{"compound": "SnPN3", "space_group": "Amm2", "method": "PET-OMAD-S (machine-learned potential)", "ΔH_f [eV per atom]": -0.1}
{"compound": "Ta3NiC4", "space_group": "Immm", "method": "LAK", "density of states within about 0.2 eV of the Fermi energy [states/eV per atom]": 0.368}
{"compound": "Ca2CuO2Cl2 (calcium copper oxychloride)", "space_group": "I4/mmm", "method": "DFT (LDA)", "density of states within about 0.2 eV of the Fermi energy [states/eV per atom]": 0.129}
{"compound": "V2WHf2C5", "space_group": "R-3m", "method": "MACE-MPA-0 (machine-learned potential)", "c44 [GPa]": 216.5, "Poisson's ratio (Voigt–Reuss–Hill average)": 0.265, "longitudinal sound speed in the polycrystalline material [km s⁻¹]": 7.091, "transverse acoustic velocity v_T in polycrystalline form [km s⁻¹]": 4.012, "elastic-constant Debye temperature T_D [K]": 604.8}
{"compound": "Ta2NbC3", "space_group": "Pmc21", "method": "DFT-PBE", "ΔH_f [eV per atom]": -0.2}
{"compound": "HfZr2N3", "space_group": "P-3m1", "method": "optB88-vdW", "ΔH_f [eV per atom]": -2.0}
{"compound": "Bi2O2Se (bismuth oxyselenide)", "space_group": "I4/mmm", "system": "-2.4% axial strain in the [001] direction", "expt.": "unstrained Bi2O2Se (I4/mmm): volume 18.49 Å³/atom (diffraction)", "method": "PBE+D3(BJ)", "atomic volume [A^3/atom]": 18}
{"compound": "HfTaTi2O8", "space_group": "Pmmm", "system": "+1% biaxial strain in the (001) plane, other dimensions held", "method": "DFT (r2SCAN)", "magnetic moment per atom [Bohr magnetons per atom]": 0.1}
{"compound": "Hf2WVO8", "space_group": "C2/m", "method": "DFT-PBEsol", "remark": "doubtful: it includes the strain energy of another functional's geometry", "ΔH_f [eV per atom]": -2.9}
{"compound": "rutile zinc fluoride", "system": "-1.5% axial strain in the [001] direction", "method": "DFT-PBE", "remark": "doubtful", "harmonic average of the effective mass of holes over crystal directions [m_e]": 1.690}
{"compound": "RhCu2Al6", "space_group": "C2/m", "system": "at 15 GPa", "method": "TPSS", "atomic volume [A^3/atom]": 15}
{"compound": "ScTaO4 (scandium tantalate)", "space_group": "Cmmm", "system": "lattice parameters set to YTaO4 values", "method": "r²SCAN0", "calculated band-gap energy [eV]": 5.1}